r²SCAN run on Cu4Br3Cl [P-43m] finished: formation energy per atom = -0.5 eV atom⁻¹
PBE+D3(BJ) run on In3AlGa2S2Se4 [Cm] finished: formation energy per atom = -0.6 eV atom⁻¹
WC run on Mo₃Te₄Se₂, freestanding sheet finished: formation energy per atom = -0.4 eV atom⁻¹
r2SCAN+rVV10 run on Zn4Se3S [Pm-3m] finished: formation energy per atom = -0.6 eV atom⁻¹
PBEsol run on Sn₂SiGe₃ [Cm] finished: formation energy per atom = 0.0 eV atom⁻¹
revTPSS run on Cd₃SSeTe [Imm2] (remark: doubtful: it includes the strain energy of another functional's geometry) finished: formation energy per atom = -0.5 eV atom⁻¹
PBE run on Ga6P3Sb2As [C2] finished: formation energy per atom = -0.3 eV atom⁻¹
PBEsol run on Pb₃Sn₂Se₃S₂ [Cm] finished: formation energy per atom = -0.5 eV atom⁻¹
r2SCAN+D3(BJ) run on ordered In₀.₅Ga₀.₅P [P3m1] finished: formation energy per atom = -0.4 eV atom⁻¹
SevenNet-l3i5 (machine-learned potential) run on Al5InAs4Sb2 [C222] finished: formation energy per atom = -0.3 eV atom⁻¹
rev-vdW-DF2 run on 1T-TaS₂ (remark: doubtful: it includes the strain energy of another functional's geometry) finished: formation energy per atom = -1.2 eV atom⁻¹; vs observed: TaS2 (P63/mmc): formation enthalpy -354 kJ/mol, or -1.223 eV/atom (powder, Kubaschewski's thermochemical tables)
r2SCAN+D3(BJ) run on K₃Au₃Sb₂ (potassium gold antimonide) [R3̄m] finished: formation energy per atom = -0.5 eV atom⁻¹
PET-OMat-S (machine-learned potential) run on Ca₂Sb (calcium antimonide) [I4/mmm] finished: formation energy per atom = -0.9 eV atom⁻¹
PBEsol run on NiS (nickel sulfide) [P4₂/mmc] finished: formation energy per atom = -0.4 eV atom⁻¹; vs observed: NiS (millerite, R3m): formation enthalpy -82 kJ/mol (298.15 K)
PET-OMat-S (machine-learned potential) run on CdTiCl₆ (cadmium titanium chloride), freestanding sheet finished: formation energy per atom = -1.6 eV atom⁻¹
PBE run on 2H-WTe₂, freestanding sheet, 1 layer (remark: doubtful: it includes the strain energy of another functional's geometry) finished: formation energy per atom = 0.1 eV atom⁻¹
PBE run on HfSnS4 [P-421m] finished: formation energy per atom = -0.8 eV atom⁻¹
PBE+D2 run on Heusler LiAg2Sn [Fm-3m] (remark: doubtful: it includes the strain energy of another functional's geometry) finished: formation energy per atom = -0.5 eV atom⁻¹
r²SCAN run on ThGaSi (thorium gallium silicide) [I4̄m2] finished: formation energy per atom = -0.7 eV atom⁻¹
RPBE run on CuAgBr2 [R3m] (remark: doubtful: it includes the strain energy of another functional's geometry) finished: formation energy per atom = -0.3 eV atom⁻¹
LDA run on InGaSeTe [P3m1], sheet, 1 layer finished: formation energy per atom = -0.4 eV atom⁻¹
revPBE+D3(BJ) run on GeSiO4 [P21/c] (remark: doubtful: it includes the strain energy of another functional's geometry) finished: formation energy per atom = -2.1 eV atom⁻¹
PBEsol run on AlInB₄N₃P₃ [Cm] finished: formation energy per atom = -0.3 eV atom⁻¹
PBE run on Mo₃Co₂Si₃ (molybdenum cobalt silicide) [Cmcm] finished: formation energy per atom = -0.4 eV atom⁻¹